Task: estimate the AM05 result for tetragonal MnTiMg$_2$O$_6$ (space group P4/mmm, No. 123) (remark: not the ground state; doubtful: it includes the strain energy of another functional's geometry).
Answer: formation energy from the elements -2.20 eV per atom

Q: What does SCAN give for monoclinic VCr$_3$TaN$_5$ (space group Cm, No. 8) (+3.6% strain along the [010] axis, no transverse cell relaxation)?
A: The calculated energy gap is 0.00 eV.

Q: What does SCAN give for Ti2CSi (space group Pmmn) (at 12 GPa)?
A: The density of states within about 0.2 eV of the Fermi energy is 0.318 states/eV per atom.

Task: estimate the PBE result for NaHSeO4 (space group P21/c) (-1.2% uniaxial strain along [001]).
Answer: V/N 13.9 A^3/atom
In experiments on unstrained NaHSeO4 (P21/c), the volume is 13.01 Å³/atom (diffraction).

Task: estimate the rVV10 result for trigonal MoWSTe$_3$ (space group P3m1, No. 156) (uniaxial strain ∥ [1-100]: +1.2%).
Answer: lowest ω$_{opt}$(Γ) (< 0 if imaginary) 23.02 cm⁻¹

Task: estimate the PBE result for InGa3As2Sb2 (space group Amm2).
Answer: G$_{VRH}$ 28.72 GPa, E$_{Hill}$ 71.88 GPa, Poisson's ratio (Voigt–Reuss–Hill average) 0.252, calculated Vickers hardness (empirical relation) 4.336 GPa, polycrystalline longitudinal sound velocity 4.059 km/s and isotropic aggregate V$_S$ 2.338 km/s

Task: estimate the MS2 result for a sheet of NbTe2.
Answer: vacuum work function 4.71 eV

Task: estimate the LDA result for monoclinic Sn$_4$Cu$_3$Au$_4$Pd (space group C2/m, No. 12) (uniaxial strain ∥ [001]: -3.6%).
Answer: density of states within about 0.4 eV of the Fermi energy 0.321 states/eV per atom and uniaxial stress (tension positive) -5.002 GPa

Task: estimate the PET-OMat-S (machine-learned potential) result for monoclinic MoPtTe$_4$ (space group P2/m, No. 10) (remark: doubtful: it includes the strain energy of another functional's geometry).
Answer: formation energy from the elements -0.16 eV per atom

Q: What does r²SCAN give for orthorhombic FeRbCsO$_2$ (space group P2$_1$2$_1$2$_1$, No. 19)?
A: The largest single-site spin moment (m$_{max}$) is 3.480 μ_B.

Q: What does r²SCAN give for orthorhombic lanthanum orthotantalate (LaTaO$_4$) (space group Pmn2$_1$, No. 31)?
A: The formation energy from the elements is -3.27 eV per atom.

Q: What does PBEsol give for ZnB4Ge (space group Pmmm) (at 3 GPa)?
A: The distance from zinc to the furthest atom in its first coordination sphere is 2.469 angstrom and the volume change is -2.068 %.

Task: estimate the HSE06@PBE result for rhombohedral Al$_2$AsSb (space group R3m, No. 160) ((0001) plane strained biaxially by +1%, remaining dimensions unchanged).
Answer: calculated smallest valence-to-conduction band gap at the same k-point 0.994 eV

Q: What does PBEsol give for rhombohedral Ag$_4$NaSb$_2$ (space group R-3m, No. 166) (+3% strain along the [1-100] axis, no transverse cell relaxation)?
A: The mean nearest-neighbour distance is 2.877 angstrom, the shortest Ag–X distance (X in the first shell) is 2.792 angstrom and the distance from silver to the furthest atom in its first coordination sphere is 3.506 angstrom.

Q: What does PBEsol give for Cs2SnI6 (space group Fm-3m) (-2% biaxial strain in the (001) plane)?
A: The total energy per atom referenced to zero strain is 1.562 meV/atom and the avg. in-plane stress (+ = tension) is -0.351 GPa.

Q: What does CHGNet 0.3.0 (machine-learned potential) give for cubic perovskite caesium lead bromide (uniaxial strain ∥ [110]: +2.4%)?
A: The total energy per atom referenced to zero strain is 0.388 meV/atom and the uniaxial stress (tension positive) is 0.105 GPa.

Q: What does PET-OMat-S (machine-learned potential) give for tetragonal RuWTa$_2$ (space group P4/mmm, No. 123) (uniaxial strain ∥ [110]: -3%) (remark: without LO-TO splitting)?
A: The highest Γ-point phonon frequency is 203 cm⁻¹.

Task: estimate the PBEsol result for orthorhombic Zn$_9$Cd (space group Amm2, No. 38) ((001) plane strained biaxially by +0.75%).
Answer: avg. in-plane stress (+ = tension) 0.851 GPa

Q: What does PBE give for an isolated sheet of MnCdCl$_4$ (in-plane uniaxial ε = -2%, ⊥ shortest lattice translation)?
A: The magnetic moment is 0.83 μ_B/atom.

Q: What does AM05 give for delta-WN (space group P-6m2)?
A: The density of states within about 0.2 eV of the Fermi energy is 0.488 states/eV per atom, the average Fermi velocity is 7.335 10⁵ m/s, the G$_{VRH}$ is 187.3 GPa, the E$_{Hill}$ is 488.3 GPa, the elastic stiffness coefficient c$_{11}$ is 701.5 GPa and the elastic stiffness coefficient c$_{12}$ is 213.2 GPa.
As measured, WN (phase not stated) has a Young's modulus of 390 GPa (single crystal).

Task: estimate the PBE0@PBE result for B4 magnesium monoxide ((11-20) plane strained biaxially by +3%, remaining dimensions unchanged).
Answer: calculated smallest valence-to-conduction band gap at the same k-point 5.515 eV
Experiment gives unstrained MgO (Fm-3m) a band gap of 7.77 eV.

Q: What does HSE06@PBE give for cubic barium zirconium oxide (space group Pm-3m, No. 221) ((111) plane strained biaxially by +2%)?
A: The calculated energy gap is 4.70 eV.
Measurements on unstrained BaZrO3 (cubic perovskite, Pm-3m) find a band gap of 5.33 eV.

Task: estimate the PBEsol result for rhombohedral CuK$_4$As$_2$ (space group R-3m, No. 166).
Answer: calculated energy gap 0.00 eV

Task: estimate the r²SCAN result for rhombohedral Al$_3$In$_2$Sc$_2$N$_7$ (space group R3m, No. 160) ((0001) plane strained biaxially by -1%).
Answer: V/N 10.3 A^3/atom

Task: estimate the MS2 result for orthorhombic WGeO$_4$ (space group Cmmm, No. 65) (remark: doubtful: it includes the strain energy of another functional's geometry).
Answer: formation energy from the elements -1.79 eV per atom

Task: estimate the PBE+D3(BJ) result for trigonal ZrHf$_2$Se$_6$ (space group P-3m1, No. 164) ((0001) plane strained biaxially by -1%).
Answer: V/N 23.9 A^3/atom

Task: estimate the PBEsol result for rhombohedral In$_3$Y$_2$N$_5$ (space group R-3m, No. 166).
Answer: calculated smallest valence-to-conduction band gap at the same k-point 1.311 eV

Task: estimate the PBEsol result for orthorhombic SnLiSb (space group Cmc2$_1$, No. 36).
Answer: formation energy from the elements -0.25 eV per atom

Q: What does PBEsol give for hexagonal Co$_3$ZrB$_2$ (space group P6/mmm, No. 191)?
A: The V/N is 10.0 A^3/atom.
In experiments on it, the volume is 10.39 Å³/atom (diffraction).

Q: What does rev-vdW-DF2 give for trigonal GeSi$_3$C$_3$Sn (space group P3m1, No. 156) (pressure: 1.5 GPa)?
A: The V/N is 14.0 A^3/atom.

Task: estimate the PET-MAD-S 1.6 (machine-learned potential) result for cubic GaSc$_3$C (space group Pm-3m, No. 221) (constrained to the Sc$_3$SnC lattice).
Answer: G$_{VRH}$ 81.64 GPa, E$_{Hill}$ 185.7 GPa, elastic stiffness coefficient c$_{11}$ 211.3 GPa, elastic stiffness coefficient c$_{12}$ 22.50 GPa, elastic stiffness coefficient c$_{44}$ 74.08 GPa and Poisson's ratio (Voigt–Reuss–Hill average) 0.138

Q: What does PBEsol give for rhombohedral TiCe (space group R-3m, No. 166)?
A: The formation energy from the elements is 0.27 eV per atom.